First-principles data

Within revTPSS, Mo4GaGeC2 (P-6m2, No. 187) (uniaxially strained by -4.5% along [0001]) is found to have an average DOS within approximately ±0.2 eV of the Fermi level of 0.522 states/eV per atom. Within r2SCAN+D3(BJ), TiMo2S4Te2 (P3m1) is found to have a mass density of 5.435 g/cm^3, an average distance from each atom to its closest neighbor of 2.523 Å, an a of 3.327 Å, a unit-cell edge length c of 19.87 Å and a ⟨d⟩ from the Ti site to its 6 NNs of 2.434 Å. Ag7Ga (Fmmm) was studied in HSE, where its average DOS within approximately ±0.2 eV of the Fermi level equals 0.215 states/eV per atom. Within rVV10, C22H25Br2NO2S2Sn (P-1) (remark: without LO-TO splitting) is found to have a top zone-centre optical mode of 3136 1/cm. Within BLYP, MoFe2Pt3 (P4/mmm, No. 123) ((001)-plane biaxial strain: -1.6%) is found to have an average DOS within approximately ±0.2 eV of the Fermi level of 0.705 states/eV per atom, an electron spin polarization in an energy window around EF of -8.71 % and a maximum local spin moment of 2.825 μB. HfMoSiC3 (P3m1, No. 156) was studied in PET-OMat-S (machine-learned potential), where its ΔHf equals 0.10 eV per atom. Within MACE-MPA-0 (machine-learned potential), In4AlN4As (I-4m2, No. 119) is found to have a wavenumber of the lowest-lying optical phonon at the Brillouin zone centre (negative if imaginary) of 35.15 1/cm. Within GGA-PBEsol, Co2Pt (Cmcm) is found to have a volume per atom of 12.1 Å³/atom. TaSiC2 (P3m1) (+0.8% biaxial strain in the (0001) plane) was studied in r²SCAN, where its a equals 3.248 Å, its unit-cell edge length c equals 27.18 Å, its mass density equals 7.791 g/cm^3, its average distance from each atom to its closest neighbor equals 1.966 Å, its min. Ta–1NN distance equals 2.040 Å and its d_max from Ta to its first coordination shell equals 2.210 Å. lithium metagermanate (Imm2, No. 44) was studied in MACE-MPA-0 (machine-learned potential), where its ΔHf equals -2.07 eV per atom. Within BEEF-vdW, GaAlPAs (P3m1, No. 156) ((0001)-plane biaxial strain: +3%) is found to have an electron band mass of 0.07 m_e. C6H12Se2 (P-1) (at 0.5 GPa) was studied in HSE06+D3, where its electron band mass equals 2.53 m_e. Mg2Y2O5 (P6_3/mmc, No. 194) (at the lattice parameters of Mg2Sc2O5) was studied in vdW-DF2, where its calculated E_gap equals 3.04 eV. Within OFR2, MnCo2PtNi4 (P4/mmm) is found to have a volume per atom of 11.4 Å³/atom. C54 titanium digermanide was studied in HISS+SOC, where its calculated E_gap equals 0.00 eV. When it is measured, the band gap is 0 eV (metallic, no gap). Within PET-OMat-S (machine-learned potential), Ta2MnPd9 (I4/mmm, No. 139) (ordering with I4/mmm symmetry, 67% of pairs unlike) (remark: not the ground state) is found to have a bulk modulus K of 200 GPa. Within HSE, Ba6Re2N6O (R-3) (-0.8% biaxial strain in the (0001) plane) is found to have a magnetic moment per atom of 0.00 μ_B/atom. Within r²SCAN, fluorite-type silica (Fm-3m, No. 225) is found to have a ΔHf of -1.71 eV per atom. Measurements on SiO2 (α-tridymite) find a formation enthalpy of -909 kJ/mol. Co2Pt2Cu3 (C2/m, No. 12) was studied in MACE-MPA-0 (machine-learned potential), where its bulk modulus K equals 175 GPa. Within GGA-PBEsol, BaRhSi (P2_13, No. 198) is found to have a volume per atom of 23.6 Å³/atom. AgIn3As2Te2 (P-4m2, No. 115) was studied in HSE, where its calculated Eg (direct) equals 0.372 eV. MgHgZnS3 (P3m1, No. 156) was studied in DFT-LDA, where its electron band mass equals 0.12 m_e. Li2TeI6 (R-3, No. 148) was studied in PET-MAD-S 1.6+D3(BJ) (machine-learned potential), where its wavenumber of the lowest-lying optical phonon at the Brillouin zone centre (negative if imaginary) equals 54.26 1/cm. Within GLLB-SC, Al3GaSe6 (Cm, No. 8) ((001)-plane biaxial strain: +3%) is found to have an orientationally averaged effective hole mass (harmonic average) of 0.631 m_e. Y3AlTe6 (R-3, No. 148) (at the lattice parameters of Sc3AlTe6) was studied in r²SCAN, where its calculated Eg (direct) equals 1.271 eV. Within HSE, LaMoN3 (P2_1/m, No. 11) ((001)-plane biaxial strain: -1%) is found to have an a of 5.727 Å, a unit cell dimension b of 3.837 Å, a unit-cell edge length c of 7.936 Å, a mass density of 5.550 g/cm^3, an average distance from each atom to its closest neighbor of 1.968 Å and a min. La–1NN distance of 2.458 Å. Within GGA-PBEsol, RhPtAg2Al4 (P4mm) is found to have a ΔHf of -0.53 eV per atom. Mn2CuF6 (P4_2/mnm, No. 136) was studied in PBE+U, where its magnetic moment per atom equals 1.00 μ_B/atom. Lu6O3N2 (C2/m, No. 12) ((100)-plane biaxial strain: -0.75%) was studied in HSE12, where its average DOS within approximately ±0.4 eV of the Fermi level equals 0.264 states/eV per atom. Within GGA-PBEsol, Lu (P63/mmc) is found to have a volume per atom of 27.5 Å³/atom. Experimentally, it has a volume of 29.50 Å³/atom (diffraction). Within PET-OMat-S (machine-learned potential), Ti3NbMo4 (P4/mmm, No. 123) is found to have a ΔHf of -0.05 eV per atom. Within PET-OMAD-S (machine-learned potential), In4AlN3Sb2 (Cm) (remark: without LO-TO splitting) is found to have a top zone-centre optical mode of 665 1/cm.